With r2SCAN+rVV10, we obtain for the (11-23) surface of Rb3Ga2As2 (R-3m) a γ_surf of 0.14 J m⁻².
With Boltzmann equation in the hybrid HSE06, we obtain for scheelite-type lead(II) molybdate a wave-like tunneling fraction of κ_L at 300 K from the Boltzmann transport equation with HSE06 of 40.52 %, a κ_L,max/κ_L,min at 300 K (HSE06, BTE) of 1.14, a HSE06 Boltzmann-transport lattice thermal conductivity κ_l along the poorest-conducting direction at 300 K of 0.80 W/(m·K), a mode-averaged relative phonon linewidth ⟨Γ/ω⟩ (HSE06 + BTE, 300 K) of 7.95 % and a directionally averaged HSE06 κ_L at 300 K of 0.881 W/(m·K). In the lab, it shows a thermal conductivity of 1.5 W/(m K) (295 K, quoted from Pinnow et al.).
Calculations on orthorhombic MgPtGa4 (Cmcm) with r2SCAN+rVV10 yield a cell volume per atom of 17.3 A^3/atom.
Calculations on rhombohedral La2PSe (R-3m) with r2SCAN with the coupling to phonons yield an electronic specific heat coefficient γ calculated with r2SCAN of 4.78 mJ/(mol K²).
With r2SCAN+U, we obtain for orthorhombic NaMnVO4 (Pnma) a lowest optical phonon frequency at Γ of 60 cm^-1.
With r2SCAN meta-GGA, we obtain for KLi2As (Pmmn) a r2SCAN high-frequency relative permittivity of 5.41.
Calculations on tetragonal Y4Ga2O (I4/mmm) with r2SCAN meta-GGA yield a ρ of 5.25 g/cm3, a decomposition energy (negative if stable) of 69 meV per atom, a crystal binding energy relative to isolated atoms of 4.89 eV per atom and a DOS at the Fermi level of 0.25 per eV per atom.
Calculations on cubic Fe (iron) (Im-3m) (without spin polarization) with r2SCAN meta-GGA yield a cell volume per atom of 10.2 A^3/atom. As measured, Fe (Im-3m) has a volume of 11.64 Å³/atom (10 K, diffraction).
Calculations on monoclinic BaFeTeO6 (C2) with r2SCAN meta-GGA yield a cell volume per atom of 14.9 A^3/atom.
Calculations on a (2-1-16)-oriented rhombohedral Y8TiN6 surface (R-3) with r2SCAN meta-GGA yield a γ_surf of 1.01 J m⁻².
Calculations on tetragonal CrTaO4 (chromium tantalate) (I41md) with r2SCAN meta-GGA yield a shear modulus G of 115 GPa and an E-modulus of 297 GPa. In the lab, CrTaO4 (alloy, P42/mnm) shows a shear modulus of 107 GPa and a Young's modulus of 268 GPa.
With derived from AMSET without the carriers' screening of phonons (r2SCAN's bands fitted to HSE06's, with spin-orbit coupling), and from the phonons' Boltzmann equation (r2SCAN), we obtain for cadmium germanium phosphide chalcopyrite a dimensionless figure of merit at 300 K, optimised over hole concentration, using the computed phonon thermal conductivity of 0.0264.
Calculations on Mg2SnGeN4 (Pc) (temperature: 900, bands: hse06, carriers: electrons, doping: 19) with AMSET without the carriers' screening of phonons (r2SCAN's bands fitted to HSE06's, with spin-orbit coupling) yield a thermoelectric power from AMSET for 10¹⁹ electrons/cm³ at 900 K of -240 μV K⁻¹, a maximum n-type power factor at 900 K (AMSET) of 4.6 μW/(cm K²), a peak n-type thermoelectric power factor S²σ at 900 K along the most favorable axis, from AMSET of 4.7 μW/(cm K²), a best-to-worst-axis S²σ ratio at 900 K from AMSET, at the electron concentration that maximizes the best-axis S²σ of 1.0 and a zT_max (n-type, 900 K, assumed κ_lat) of 0.31.
With r2SCAN meta-GGA, we obtain for monoclinic Lu2SiO5 (lutetium orthosilicate) (P21/c) a formation enthalpy of -3.60 eV per atom.
Calculations on a (001)-oriented monoclinic Ag2Ga2TeS3 surface (C2) with r2SCAN+rVV10 yield a γ_surf of 0.49 J m⁻².
Calculations on hexagonal SiO2 (silicon dioxide) (P6222) with r2SCAN meta-GGA yield a cell volume per atom of 13.6 A^3/atom. Experimentally, it has a volume of 13.23 Å³/atom (diffraction).
With r2SCAN meta-GGA, we obtain for tetragonal Zr4CuGe (I422) a shear modulus G of 42 GPa and an E-modulus of 112 GPa.
Calculations on monoclinic BiGaSe3 (P21/m) with AMSET without the carriers' screening of phonons (r2SCAN's bands fitted to HSE06's, with spin-orbit coupling) yield an electron mobility at 600 K (AMSET) of 14 cm²/Vs, a maximum n-type power factor at 600 K (AMSET) of 4.9 μW/(cm K²), a thermoelectric power from AMSET for 10¹⁹ electrons/cm³ at 600 K of -350 μV K⁻¹, a zT_max (n-type, 600 K, assumed κ_lat) of 0.26, an AMSET electron mobility along the second-best axis at 600 K of 12 cm²/Vs and an intrinsic electron–polar-phonon scattering rate at 600 K of 219.8 per ps.
With Boltzmann equation in r2SCAN+rVV10, we obtain for cadmium silicon phosphide chalcopyrite a fractional contribution of intermode tunnelling to κ_ph at T = 300 K from the phonon Boltzmann equation in r2SCAN of 0.73 %, an anisotropy factor κ_lat(max)/κ_lat(min) at T = 300 K from the BTE with the r2SCAN meta-GGA of 1.08, a lowest directional κ_L at 300 K (r2SCAN, phonon BTE) of 12.14 W/(m·K), an average phonon linewidth-to-frequency ratio at 300 K from the Boltzmann transport equation with r2SCAN of 0.82 % and a r²SCAN+rVV10 κ_l,avg at T = 300 K of 12.82 W/(m·K). Experimentally, CdSiP2 (I-42d) has a thermal conductivity of 13.6 W/(m K) (295 K).
With r2SCAN+U, we obtain for cubic double perovskite barium zinc tungstate a ρ of 7.66 g/cm3 and a decomposition energy (negative if stable) of -17 meV per atom.
With PBEsol, with the gap widened to HSE06's, we obtain for orthorhombic MgGa2SnN4 (Pmn21) (carriers: electrons) an ion-clamped dielectric constant (E_g increased to the HSE06 value) of 5.3 and an ε_static (E_g widened to the HSE06 value) of 9.9.
Calculations on tetragonal Ag2HgSnTe4 (I-4) with r2SCAN+rVV10 yield a cell volume per atom of 33.4 A^3/atom.
With full matrix elements in PBEsol, on HSE06's bands, we obtain for rocksalt barium monoxide a μ_h from full matrix elements of 11 cm²/Vs.
With HSE06 hybrid DFT, we obtain for orthorhombic LiSi2N3 (Cmc21) a calculated smallest direct band-gap energy E_g,dir of 6.99 eV, a ρ of 3.01 g/cm3 and a decomposition energy (negative if stable) of -106 meV per atom.